We ran PBE on spinel magnesium gallate [Fd$\bar{3}$m] and found that its cell volume per atom is 10.8 Å³/atom.
When tetragonal cadmium iodide [P4$_{2}$/nmc] is calculated with MACE-MPA-0+D3(BJ) (machine-learned potential), the Hill shear modulus is 6.31 GPa, the Hill Young's modulus E$_{H}$ is 16.21 GPa, the elastic stiffness coefficient c$_{11}$ is 28.47 GPa, the elastic stiffness coefficient c$_{12}$ is 2.43 GPa, the elastic stiffness coefficient c$_{13}$ is 9.10 GPa and the elastic stiffness coefficient c$_{33}$ is 15.96 GPa. When CdI2 (CdI2 type, P-3m1) is measured, the shear modulus is 8.51 GPa (298 K, Hill average from single-crystal constants, Brillouin scattering).
When hexagonal tin dioxide [P6$_{2}$22] is calculated with PBEsol (remark: doubtful: it includes the strain energy of another functional's geometry), the E$_{form}$ is -1.28 eV/atom. In experiments on SnO2 (tetragonal, P42/mnm), the formation enthalpy is -580.7 kJ/mol (298 K).
When trigonal B$_{2}$NP [P3m1] is calculated with GFN1-xTB (tight binding), the m$_{h}$* (harmonic average over directions) is 0.366 mₑ, the Hill shear modulus is 174.3 GPa, the Hill Young's modulus E$_{H}$ is 412.7 GPa, the elastic stiffness coefficient c$_{11}$ is 435.3 GPa and the elastic stiffness coefficient c$_{12}$ is 85.17 GPa.
When rhombohedral Pd$_{3}$Cu$_{3}$Sn$_{2}$ [R$\bar{3}$m] (P = 4 GPa) is calculated with PBE, the average DOS within approximately ±0.2 eV of the Fermi level is 0.307 states/eV per atom.
When K2MnPI [Ima2] (+3% biaxial strain in the (100) plane) is calculated with PBE (remark: not the ground state), the highest spin magnetic moment among all atomic sites is 3.975 Bohr magnetons, the strain energy is 5.869 meV atom⁻¹ and the mean in-plane stress σ$_{∥}$ (positive = tensile) is 0.851 GPa.
We ran PBEsol on InGaO3 [R-3] (-0.8% biaxial strain in the (0001) plane) and found that its conduction-band effective mass is 0.19 mₑ.
We ran PBE0 on tetragonal Ga$_{5}$P$_{2}$As$_{2}$Sb [I$\bar{4}$m2] (under biaxial strain of +3.6% in the (001) plane) and found that its calculated smallest valence-to-conduction band gap at the same k-point is 1.520 eV.
When tetragonal Bi$_{2}$FeAlO$_{6}$ [P4/mmm] is calculated with revPBE (remark: doubtful), the net spin moment is 0.25 μ_B/atom.
When rhombohedral BSbGaAl$_{2}$As$_{5}$ [R3m] is calculated with PET-OMat-S (machine-learned potential), the elastic stiffness coefficient c$_{11}$ is 85.19 GPa, the elastic stiffness coefficient c$_{12}$ is 44.14 GPa, the elastic stiffness coefficient c$_{13}$ is 32.97 GPa, the elastic stiffness coefficient c$_{33}$ is 99.01 GPa and the elastic stiffness coefficient c$_{44}$ is -126.1 GPa.
When rock-salt PbTe [Fm-3m] (at 1.5 GPa) is calculated with r2SCAN, the cell volume per atom is 33.6 Å³/atom. Measurements on PbTe (Fm-3m) at ambient pressure find a volume of 33.60 Å³/atom (diffraction).
When tetragonal NiRu [P4/mmm] is calculated with PET-OMat-S (machine-learned potential), the cell volume per atom is 12.3 Å³/atom.
When cubic tungsten trioxide (-1% [001] uniaxial strain) is calculated with HSE06@PBE, the calculated smallest valence-to-conduction band gap at the same k-point is 3.209 eV. In the lab, unstrained WO3 (P21/c) shows a smallest direct gap of 3.5 eV (direct optical gap, photoelectrochemical).
When ScGaO3 [P63/mmc] (+2.4% biaxial strain in the (11-20) plane) is calculated with HSE06, the calculated smallest valence-to-conduction band gap at the same k-point is 4.524 eV.
When a sheet of SnGeSSe (+2% biaxial strain in its plane) is calculated with PW91 (remark: doubtful), the EA is 3.94 eV.
We ran PBEsol on Ba2ZrHfO6 [P4/mmm] and found that its lattice parameter along the a axis is 4.173 Å, its cell parameter along the c axis is 8.348 Å, its mass per unit volume is 7.314 g cm⁻³ and its mean nearest-neighbour distance is 2.256 Å.
When monoclinic CuCo$_{2}$GaO$_{4}$ [C2/m] is calculated with PET-MAD-S 1.6 (machine-learned potential), the Hill shear modulus is 89.13 GPa, the Hill Young's modulus E$_{H}$ is 229.2 GPa, the Hill-averaged Poisson ratio is 0.286, the longitudinal wave velocity of the polycrystalline aggregate is 6.753 km s⁻¹, the isotropic aggregate V$_{S}$ is 3.698 km s⁻¹ and the θ$_{D}$^el is 569.1 K.
When tetragonal Mn$_{2}$Fe$_{2}$CoNi$_{3}$ [P4mm] (under biaxial strain of -1.5% in the (001) plane) is calculated with PBEsol, the average DOS within approximately ±0.2 eV of the Fermi level is 1.200 states/eV per atom, the DOS spin polarization near E$_{F}$ is 14.90 %, the highest spin magnetic moment among all atomic sites is 2.276 Bohr magnetons, the strain energy is 4.494 meV atom⁻¹ and the mean in-plane stress σ$_{∥}$ (positive = tensile) is -4.356 GPa.
When rutile hafnium oxide [P4$_{2}$/mnm] is calculated with r2SCAN (remark: doubtful: it includes the strain energy of another functional's geometry), the E$_{form}$ is -3.88 eV/atom. As measured, HfO2 (monoclinic, P21/c) has a formation enthalpy of -1144.7 kJ/mol, or -3.9547 eV/atom (298 K).
We ran PBE+D3(BJ) on rhombohedral In$_{3}$GaSe$_{2}$S$_{2}$ [R3m] (under biaxial strain of -1% in the (0001) plane) and found that its m$_{h}$* (harmonic average over directions) is 0.259 mₑ.
We ran PBE on hexagonal lutetium [P6$_{3}$/mmc] (uniaxially strained by -2.25% along [0001], zero transverse strain) and found that its calculated band gap is 0.00 eV. In the lab, unstrained Lu (P63/mmc) shows a band gap of 0 eV (a metal, no gap).
We ran r2SCAN on monoclinic TaNb$_{2}$C$_{3}$ [C2/m] (Immm-type ordering) and found that its average DOS within approximately ±0.4 eV of the Fermi level is 0.342 states/eV per atom.
We ran PBEsol on monoclinic Sc$_{2}$AlN$_{3}$ [C2/c] (under biaxial strain of +1.5% in the (100) plane) and found that its lattice parameter along the a axis is 5.280 Å, its b is 9.408 Å, its cell parameter along the c axis is 5.393 Å, its mass per unit volume is 4.173 g cm⁻³, its mean nearest-neighbour distance is 2.143 Å and its shortest center-to-vertex distance in the Al coordination polyhedron is 2.105 Å.
We ran TPSS on rhombohedral GeSi$_{4}$ [R$\bar{3}$m] (remark: doubtful: it includes the strain energy of another functional's geometry) and found that its E$_{form}$ is 0.02 eV/atom.
We ran RPBE on a nanosheet of chromium silicon telluride (both in-plane lattice constants changed by +3%) and found that its EA is 4.39 eV.
When TaSn2ReS8 [P2/m] is calculated with rev-vdW-DF2, the cell volume per atom is 21.7 Å³/atom.
When CrTiCN [Pmmm] is calculated with r2SCAN+rVV10, the net spin moment is 0.00 μ_B/atom.
We ran B3LYP on monoclinic MgMnOS [Cm] (+3.6% [100] uniaxial strain) and found that its net spin moment is 0.00 μ_B/atom.
When beta-cristobalite silica [I$\bar{4}$2d] (P = 2.5 GPa) is calculated with HSE06@PBE, the calculated band gap is 7.89 eV. Experiment gives SiO2 (amorphous) at ambient pressure a band gap of 8.9 eV (approximate).
When rock-salt TiN [Fm-3m] (at 6 GPa) is calculated with PBE, the cell volume per atom is 9.4 Å³/atom. In the lab, TiN (Fm-3m) at ambient pressure shows a volume of 9.49 Å³/atom (diffraction).
We ran PET-MAD-S 1.6 (machine-learned potential) on trigonal SnCSi [P3m1] and found that its bulk modulus K is 108 GPa.
We ran LDA on tetragonal W$_{3}$MoO$_{12}$ [I4mm] (+2% [110] uniaxial strain) (remark: doubtful: the gap is so narrow that the bands may be inverted) and found that its m$_{h}$* (harmonic average over directions) is 1.654 mₑ.